First-principles data

PBEsol run on VC2 in P6/mmm, with the lattice vectors of VB2 finished: magnetization M = 0.00 μB per atom
HISS run on Zr2CN in P3m1 finished: DOS near EF (about ±0.4 eV) = 0.191 states/eV per atom
r2SCAN run on AgPt2Ga in I4/mmm finished: atomic volume = 15.3 Å³ per atom
SevenNet-0 (machine-learned potential) run on Al7As4Sb3 in R3m finished: Hill shear modulus = 22.27 GPa, VRH-averaged elastic modulus E = 58.96 GPa, single-crystal elastic constant C11 = 86.99 GPa, single-crystal elastic constant C12 = 39.82 GPa, single-crystal elastic constant C13 = 37.19 GPa, single-crystal elastic constant C33 = 99.89 GPa
HSE06 run on SrNiIn3 in Fmm2 finished: atomic volume = 24.5 Å³ per atom
HSE06+D3(BJ) run on ZrNb2ReS8 in P3m1, +1.6% (0001) biaxial strain, out-of-plane dimension fixed finished: DOS near EF (about ±0.4 eV) = 0.305 states/eV per atom, near-EF spin polarization = -34.86 %, maximum atom-resolved spin moment = 0.538 μ_B, elastic strain energy = 7.730 meV atom⁻¹, average in-plane stress (σxx + σyy)/2 (tensile > 0) = 4.060 GPa
HSE06 run on Au2SbAsS4 in P1, -3% (010) biaxial strain, out-of-plane dimension fixed finished: calculated band gap Eg = 1.62 eV
HSE06 run on YbLuCo4 in I-4m2 (remark: doubtful: it includes the strain energy of another functional's geometry) finished: mixing enthalpy with respect to Fd-3m YbCo2 and Fd-3m LuCo2 = -3.505 meV atom⁻¹
r2SCAN run on LuZrGe in P4/nmm finished: DOS near EF (about ±0.2 eV) = 0.523 states/eV per atom, directionally averaged bare plasma frequency = 3.032 eV, unscreened plasma energy in the basal plane = 3.472 eV, intraband plasma frequency ωp (E ∥ c) = 1.862 eV, (ρλ)_avg over directions = 21.97 10⁻¹⁶ Ω m², resistivity–mean free path product in the basal plane = 17.33 10⁻¹⁶ Ω m²
MACE-MPA-0 (machine-learned potential) run on Ti2Pt3 in C2/m finished: lowest ω_opt(Γ) (< 0 if imaginary) = 91.59 cm⁻¹
RPA@r2SCAN run on K3RbSeTe in R3m finished: mixing enthalpy with respect to R-3m Rb4SeTe and R-3m K4SeTe = 0.727 meV atom⁻¹
PBEsol run on Cs2SrCd2S4 in C2/m, on the lattice of Cs2SrZn2S4 finished: lowest ω_opt(Γ) (< 0 if imaginary) = 50.24 cm⁻¹, direction-averaged optical dielectric constant = 4.933, n_avg (long-wavelength limit, mean over directions) = 2.221
r2SCAN run on Sr2Zn4InGaGe2 in Amm2, on the lattice of Sr2Zn4AlGaGe2 finished: lowest ω_opt(Γ) (< 0 if imaginary) = 60.90 cm⁻¹
MS2 run on Al4SiC4 in P63mc, +2% uniaxial strain along [1-100] finished: atomic volume = 11.4 Å³ per atom; vs experiment: unstrained Al4SiC4 (P63mc): volume 11.20 Å³/atom (298 K, diffraction)
HSE06 run on LaScZn4 in P6/mmm finished: formation enthalpy = -0.39 eV atom⁻¹
SG4 run on NiAs-type PtSn in P63/mmc, -0.75% biaxial strain in the (0001) plane finished: atomic volume = 19.7 Å³ per atom; vs experiment: unstrained PtSn (P63/mmc): volume 19.81 Å³/atom (diffraction)